With DFT-LDA, we obtain for PdSi7O16 [P1] (far pair) a calculated width of the largest electronic gap close to E_F of 2.351 eV and a calculated HOMO-LUMO gap of 0.265 eV. With HSE06 hybrid DFT, we obtain for substitutional Al on the Hg site (AlHg) (site 2 of 2) in Hg2Cd3MgTe6 [C2] (1/6 substitution) a calculated width of the largest electronic gap close to E_F of 1.181 eV and a calculated HOMO-LUMO gap of 0.000 eV. Calculations on substitutional I on the Se site (ISe) (site 1 of 3) in YBaBSe4 [P21/m] (1/16 substitution) with r²SCANh yield a calculated width of the largest electronic gap close to E_F of 1.341 eV, a calculated HOMO-LUMO gap of 1.341 eV, a total spin moment m_s of the cell of 1 Bohr magnetons and a highest spin moment of any atom of 0.275 Bohr magnetons. Calculations on neutral Cu in an interstitial position (Cu_i) in Cs2SbSnH [P-1] (simulation box of 30 atoms) with BEEF-vdW yield a calculated width of the largest electronic gap close to E_F of 0.258 eV and a calculated HOMO-LUMO gap of 0.258 eV. With DD-RSH-CAM, we obtain for BeZnI4 [I222] a calculated width of the largest electronic gap close to E_F of 5.668 eV and a calculated HOMO-LUMO gap of 5.668 eV. Calculations on substitutional P on the Se site (PSe) in ZnAl2Se4 (zinc aluminum selenide) [I41/amd] (1/32 substitution) with v2-sregTM yield a calculated width of the largest electronic gap close to E_F of 1.708 eV and a calculated HOMO-LUMO gap of 0.000 eV. Experiment gives undoped ZnAl2Se4 (I-4) a band gap of 3.52 eV (13 K, optical energy gap). Calculations on a neutral vacant F site (VF) (site 2 of 2) in CuAgBa2Te2F2 [P-4m2] (simulation box of 32 atoms) with HSE06 hybrid DFT yield a calculated width of the largest electronic gap close to E_F of 0.921 eV, a calculated HOMO-LUMO gap of 0.778 eV, a total spin moment m_s of the cell of 1 Bohr magnetons and a highest spin moment of any atom of 0.035 Bohr magnetons. Calculations on S substituting for Se (site 2 of 5) in a sheet of W2Mo3Se10 (1 in 20) with HISS yield a calculated width of the largest electronic gap close to E_F of 2.011 eV and a calculated HOMO-LUMO gap of 2.011 eV. Calculations on Rb2PoBr6 [I4/m] with DD-PBE0 yield a calculated width of the largest electronic gap close to E_F of 4.666 eV and a calculated HOMO-LUMO gap of 4.666 eV. With r²SCAN+D3(BJ), we obtain for GaSH [P1] a calculated width of the largest electronic gap close to E_F of 2.635 eV and a calculated HOMO-LUMO gap of 2.635 eV. With HSE06 hybrid DFT, we obtain for substitutional Pb on the Na site (PbNa) (site 2 of 2) in TiCdNa2O4 [I-4] (10% Pb doping) a calculated width of the largest electronic gap close to E_F of 3.019 eV, a calculated HOMO-LUMO gap of 0.910 eV, a total spin moment m_s of the cell of 1 Bohr magnetons and a highest spin moment of any atom of 0.232 Bohr magnetons. With HSE06 hybrid DFT, we obtain for a neutral Si vacancy (site 1 of 4) in Sr5Ca3Si4 [Pm] (24-atom cell) a calculated width of the largest electronic gap close to E_F of 0.665 eV and a calculated HOMO-LUMO gap of 0.040 eV. With r²SCAN+D3(BJ)-ATM, we obtain for ZrAgCsF6 [P312] a calculated width of the largest electronic gap close to E_F of 3.938 eV and a calculated HOMO-LUMO gap of 3.938 eV. With r2SCAN meta-GGA, we obtain for a neutral O vacancy (3-fold site) in Sr2CdTeO6 [C2/m] (30-atom cell) a calculated width of the largest electronic gap close to E_F of 1.676 eV and a calculated HOMO-LUMO gap of 1.676 eV. In the lab, undoped Sr2CdTeO6 (P21/c) shows a band gap of 3.8 eV (powder, diffuse reflectance). With HSE06 hybrid DFT, we obtain for substitutional S on the Se site (SSe) in Cd3Se2Te [Imm2] (1/10 substitution) a calculated width of the largest electronic gap close to E_F of 1.318 eV and a calculated HOMO-LUMO gap of 1.318 eV. With RS-DDH, we obtain for a neutral vacant Cs site (VCs) in TlLiCs2Cl6 [Fm-3m] (simulation box of 30 atoms) a calculated width of the largest electronic gap close to E_F of 3.493 eV, a calculated HOMO-LUMO gap of 0.000 eV and a highest spin moment of any atom of 0.088 Bohr magnetons. Calculations on a neutral As-on-P antisite in Ga4NPAs2 [P-4m2] (32-atom cell) with r2SCAN meta-GGA yield a calculated width of the largest electronic gap close to E_F of 0.349 eV and a calculated HOMO-LUMO gap of 0.349 eV. Calculations on substitutional Fe on the Mn site (FeMn) in HMnOCl [Cmc21] (1/8 substitution) with HSE06 hybrid DFT yield a calculated width of the largest electronic gap close to E_F of 3.718 eV, a calculated HOMO-LUMO gap of 3.718 eV, a total spin moment m_s of the cell of 1 Bohr magnetons and a highest spin moment of any atom of 4.442 Bohr magnetons. With AK13, we obtain for C substituting for N (site 5 of 6) in Zn3Al2Zr3N8 [Cm] (1 in 16) (remark: doubtful) a calculated width of the largest electronic gap close to E_F of 0.614 eV and a calculated HOMO-LUMO gap of 0.446 eV. Calculations on a neutral O interstitial in In4Ga4Se7Te [Pm] (32-atom cell) with r²SCAN+D3(BJ)-ATM yield a calculated width of the largest electronic gap close to E_F of 1.035 eV and a calculated HOMO-LUMO gap of 1.035 eV. With DD-RSH-CAM, we obtain for rhombohedral silver fulminate (AgNCO) a calculated width of the largest electronic gap close to E_F of 5.924 eV and a calculated HOMO-LUMO gap of 5.924 eV. Calculations on a neutral vacant Se site (VSe) (next to 1 Hf and 2 Zr) in a sheet of ZrHf2S4Se2 (simulation box of 27 atoms) with HSE12 yield a calculated width of the largest electronic gap close to E_F of 1.547 eV and a highest spin moment of any atom of 0.442 Bohr magnetons. With HSE06+D3(BJ), we obtain for substitutional vanadium on the W site (next to 5 S and 1 Te) in W3S4Te2 [Cm] (1/9 substitution) a calculated width of the largest electronic gap close to E_F of 0.989 eV and a calculated HOMO-LUMO gap of 0.000 eV. With HSEsol, we obtain for Sn3HfS2Se6 [P2/m] a calculated width of the largest electronic gap close to E_F of 0.252 eV and a calculated HOMO-LUMO gap of 0.252 eV.